Within HSE06, KLiZnO2 (#12) (+2.4% [001] uniaxial strain) is found to have a calculated minimum vertical band gap of 3.910 eV.

Within DD-RSH-CAM, chalcopyrite AgAlS2 (applied [110]–[001] shear of +3%) (remark: doubtful: differences from other cells or methods may come from unequal k-meshes, smearings or other settings) is found to have a calculated minimum vertical band gap of 3.673 eV. Measurements on unstrained AgAlS2 (I-42d) find a band gap of 3.13 eV (single crystal, room-temperature gap).

Within DD-RSH-CAM, SrZrO3 (#148) is found to have a calculated minimum vertical band gap of 7.663 eV.

W3S2Se2Te2 (P3m1) (-3% biaxial strain in the (0001) plane, other dimensions held) was studied in HSE12s, where its calculated minimum vertical band gap equals 0.724 eV.

YBiO4 (I41/amd) (-2.4% biaxial strain in the (001) plane) was studied in PBEsol0, where its calculated minimum vertical band gap equals 3.062 eV.

PbRuO3 (P21/m) (at 8 GPa) was studied in r2SCANh, where its calculated minimum vertical band gap equals 1.011 eV.

CN2OS2 (P212121) was studied in PBEsol+D3(BJ), where its calculated minimum vertical band gap equals 2.533 eV.

Al2B3P4As (#160) (biaxially strained by -2% in the (0001) plane) was studied in HSE06, where its calculated minimum vertical band gap equals 2.337 eV.

Within HSE06, GeSe2 (#43) is found to have a calculated minimum vertical band gap of 2.628 eV. When GeSe2 (P21/c) is measured, the band gap is 2.5 eV (crystalline).

Hf5S2Se6Te2 (#156) (+2.4% (0001) biaxial strain, out-of-plane dimension fixed) was studied in HSE06+D3(BJ), where its calculated minimum vertical band gap equals 0.918 eV.

Within HSE06@PBE, AlH3 (R-3c) (at 15 GPa) is found to have a calculated minimum vertical band gap of 4.735 eV. When AlH3 (R-3c) at ambient pressure is measured, the optical gap is 3.72 eV (powder, UV-vis diffuse reflectance absorption edge).

MgBeCd2Te4 (P3m1) (on the lattice of MgBeZn2Te4) was studied in PBEsol, where its calculated minimum vertical band gap equals 1.480 eV.

Cs2SnH5F (#107) (lattice parameters set to Rb2SnH5F values) was studied in HSE06, where its calculated minimum vertical band gap equals 3.635 eV and its 50th-percentile optical transition energy equals 9.405 eV.

Within LDA, ordered Si0.5Sn0.5 (#186) (remark: doubtful: the gap is so narrow that the bands may be crossed or inverted) is found to have a calculated minimum vertical band gap of 0.130 eV.

Within DSH, C6H3Cl3 (#15) (biaxially strained by -1.6% in the (001) plane) is found to have a calculated minimum vertical band gap of 6.652 eV.

Within GW (G0W0 from PBEsol), C5H10N2O5 (#15) (at 0.5 GPa) is found to have a calculated minimum vertical band gap of 7.932 eV.